DFT results

DFT (r2SCAN) gives FeCo6Pt3 (C2/m) a largest atomic moment of 3.11 μB, a magnetisation of 1.47 T, a size of the spin polarisation at Fermi level of 71 % and a lead of parallel spins over the best other order of 51 meV per magnetic atom.

DFT (r2SCAN) gives V2O (P42/mnm) a largest atomic moment of 1.18 μB, a magnetisation of 0.00 T, a size of the spin polarisation at Fermi level of 0.00 % and a lead of parallel spins over the best other order of -50 meV per magnetic atom.

DFT (r2SCAN) predicts that Y5Ru2O12 (C2/m) has a largest atomic moment of 1.34 μB, a magnetisation of 0.00 T and a lead of parallel spins over the best other order of -12 meV per magnetic atom.

r2SCAN+U predicts that CsRb3Ba4Fe2Nb6O24 (R3m) has a largest atomic moment of 4.05 μB, a magnetisation of 0.00 T and a lead of parallel spins over the best other order of -18 meV per magnetic atom.

DFT (r2SCAN) gives NiIr2 (Pnma) a largest atomic moment of 0.63 μB, a magnetisation of 0.33 T, a size of the spin polarisation at Fermi level of 2 % and a lead of parallel spins over the best other order of 16 meV per magnetic atom.

DFT (r2SCAN) gives Co3B (Cmcm) a largest atomic moment of 1.65 μB, a magnetisation of 1.36 T, a size of the spin polarisation at Fermi level of 60 % and a lead of parallel spins over the best other order of 58 meV per magnetic atom. In the lab, Co3B (Pnma) shows an ordered moment of 1.116 μB (for Co, saturation magnetization) and a saturation moment per atom of 0.84 μB (printed per 3d atom).

r2SCAN+U gives MgMn2O4 (I4_1/amd) a largest atomic moment of 3.33 μB, a magnetisation of 0.00 T and a lead of parallel spins over the best other order of -46 meV per magnetic atom. In the lab, MgMn2O4 (phase not stated) shows a saturation moment per atom of 0.029 μB (4.2 K, approximate).

DFT (r2SCAN) predicts that Fe3ZnSn2 (P6/mmm) has a largest atomic moment of 2.59 μB, a magnetisation of 0.00 T, a size of the spin polarisation at Fermi level of 0.00 % and a lead of parallel spins over the best other order of -42 meV per magnetic atom.

DFT (r2SCAN) gives Sr7LaV4O16 (P4mm) (remark: the magnetic order is undecided) a largest atomic moment of 1.07 μB, a magnetisation of 0.01 T, a size of the spin polarisation at Fermi level of 56 % and a lead of parallel spins over the best other order of -1 meV per magnetic atom.

DFT (r2SCAN) gives Cs8Pt (I4/m) a largest atomic moment of 0.02 μB, a magnetisation of 0.00 T and a size of the spin polarisation at Fermi level of 0.00 %.

DFT (r2SCAN) gives BaFe2N2 (Pmmn) a largest atomic moment of 2.82 μB, a magnetisation of 0.00 T, a size of the spin polarisation at Fermi level of 0.00 % and a lead of parallel spins over the best other order of -213.8 meV per magnetic atom.

DFT (r2SCAN) predicts that SrCa2Co3N3 (Cmmm) has a largest atomic moment of 1.37 μB, a magnetisation of 0.00 T and a lead of parallel spins over the best other order of -313 meV per magnetic atom.

r2SCAN+U gives NaFePO4 (Pna2_1) a largest atomic moment of 3.35 μB, a magnetisation of 0.00 T and a lead of parallel spins over the best other order of -2 meV per magnetic atom.

r2SCAN+U gives NiCr2O7 (P2_1/c) (remark: the magnetic order is undecided) a largest atomic moment of 1.68 μB, a magnetisation of 0.16 T and a lead of parallel spins over the best other order of 0.0 meV per magnetic atom.

r2SCAN+U gives MoO2 (Fm-3m) a largest atomic moment of 1.32 μB, a magnetisation of 0.77 T and a lead of parallel spins over the best other order of 25 meV per magnetic atom.

DFT (r2SCAN) gives YAu2O4 (I4_1/a) a largest atomic moment of 0.44 μB and a magnetisation of 0.00 T.

hybrid DFT (HSE06) gives Cu3WO6 (Pa-3) a largest atomic moment of 0.74 μB, a magnetisation of 0.00 T and a lead of parallel spins over the best other order of -5 meV per magnetic atom.

r2SCAN+U predicts that ZnNi4O8 (Imm2) has a largest atomic moment of 0.99 μB, a magnetisation of 0.18 T and a lead of parallel spins over the best other order of 6 meV per magnetic atom.

DFT (r2SCAN) predicts that ZnSc7N8 (Fm-3m) (remark: the magnetic order is undecided) has a largest atomic moment of 0.12 μB, a magnetisation of 0.05 T and a size of the spin polarisation at Fermi level of 56 %.

r2SCAN+rVV10 predicts that KNaRuOsO6 (R-3) has a largest atomic moment of 1.28 μB and a magnetisation of 0.00 T.

DFT (r2SCAN) predicts that Fe7Ge3S13 (Cc) has a largest atomic moment of 3.26 μB, a magnetisation of 0.09 T and a lead of parallel spins over the best other order of -96 meV per magnetic atom.

hybrid DFT (HSE06) gives Zn2MnO3 (Cmc2_1) a largest atomic moment of 4.06 μB, a magnetisation of 0.00 T and a lead of parallel spins over the best other order of -39 meV per magnetic atom.

r2SCAN+U gives CaCo3Ti4O12 (Im-3) (remark: the magnetic order is undecided) a largest atomic moment of 2.56 μB, a magnetisation of 0.51 T and a lead of parallel spins over the best other order of 0.0 meV per magnetic atom. As measured, CaCo3Ti4O12 (Im-3) has an ordered moment of 3.76 μB (for Co, 1.6 K, neutron powder diffraction).

DFT (r2SCAN) gives CoTiO3 (R3c) a largest atomic moment of 2.49 μB, a magnetisation of 0.00 T and a lead of parallel spins over the best other order of -15 meV per magnetic atom. When CoTiO3 (R-3) is measured, the ordered moment is 3.08 μB (for Co, at 1.5 K, by neutron diffraction, on a powder).